Computed values

Crystal  Symmetry  Functional  Volume [Å³/atom]  lab value
orthorhombic Ta1 Ti1  Cmmm, orthorhombic  EAM (force field)  17.9  -
monoclinic Al2 N6 Sc3 Y1  C2, monoclinic  DFT (PBE)  11.2  -
Ba3Sr  Fm-3m  PET-OMAD-S (machine-learned potential)  56.2  -
cubic Li2 Pt1 Sb1  F-43m, cubic  DFT (PBE)  16.1  -
triclinic Mo1 S8 Sn1 Ti1 W1  P-1, triclinic  PET-MAD-S 1.6 (machine-learned potential)  20.5  -
rock salt SrS  Fm-3m, cubic  SevenNet-l3i5+D3(BJ) (machine-learned potential)  26.9  volume = 27.26 Å³/atom (diffraction)
cubic As1 Nb1 Se8 Tl6  P-43m, cubic  DFT (PBE)  32.2  -
tetragonal Hf1 S2 Si2 Zr1  P4mm, tetragonal  DFT (PBEsol)  16.4  -
diamond-cubic Ge  Fd-3m  DFT (r2SCAN)  22.8  volume = 22.63 Å³/atom (diffraction)
monoclinic ordered Mg0.5Zn0.5Te  Cm, monoclinic  WC  31.3  -
rhombohedral Cu3 S3 Se1 V1  R3m, rhombohedral  DFT (PBE)  20.6  -
HfTiGe2O8  Immm  DFT (PBEsol)  10.4  -
orthorhombic Si1 Ti1  Cmmm, orthorhombic  r²SCAN+rVV10  14.3  -
orthorhombic Cr1 P2 V1  Imm2, orthorhombic  DFT (PBE)  12.8  -
monoclinic Al5 Ga1 N6  C2/m, monoclinic  PET-OMAD-S (machine-learned potential)  8.5  -
hcp Cd  P63/mmc  DFT (r2SCAN)  21.9  volume = 21.59 Å³/atom (diffraction)